Compound & Symmetry & Case & Functional & Remark & Calculated band gap E$_g$ [eV] & expt. \\
\hline
silver antimonate (AgSbO$_3$) & Fd$\bar{3}$m & - & HSEsol & - & 2.20 & optical gap = 2.3 eV (at room temperature, by spectroscopic ellipsometry, on a polished pressed pellet) \\
Rb$_4$Ge(P$_2$S$_6$)$_2$ & C2/c & - & r2SCAN0 & - & 4.30 & Rb4Ge(P2S6)2 (monoclinic): band gap = 3.0 eV \\
BaV$_2$O$_5$(SeO$_3$) & Pnma & - & RPBE & it relaxed far from the starting structure & 1.89 & band gap = 2.13 eV (powder, UV-vis diffuse reflectance) \\
Bi12SiO20 & I23 & on the r2SCAN structure & CAM-B3LYP & - & 6.45 & band gap = 3.25 eV (sillenite, single crystal) \\
thiospinel zinc thiochromite & - & - & vdW-DF3-opt2 & - & 0.66 & - \\
zinc disulfide (ZnS$_2$) & Pa$\bar{3}$ & geometry optimized with r2SCAN & G0W0@HSE06 & - & 2.96 & band gap = 2.7 eV \\
rhombohedral Sb2Te3 & R-3m & on the r2SCAN+rVV10 structure & evGW0 & - & 0.46 & band gap = 0.24 eV (rhombohedral tetradymite-type, 300 K, tunnelling spectroscopy) \\
scandium aluminate perovskite & - & - & DFT-HSE06 & - & 6.60 & - \\